Crystal, Space group, Method, Crystal density [g cm⁻³], Average nearest-neighbour interatomic distance [Å], Lattice parameter along the a axis [Å], Unit cell dimension b [Å], Unit cell dimension c [Å], Average nearest-neighbor distance around Mo (CN = 12) [Å], lab value
Pt2Mo, "Immm, No. 71", r²SCAN, 17.76, 2.731, 2.760, 3.961, 8.315, 2.773, "a = 2.748, b = 3.915, c = 8.238 Å (diffraction, on the paper's own axes)"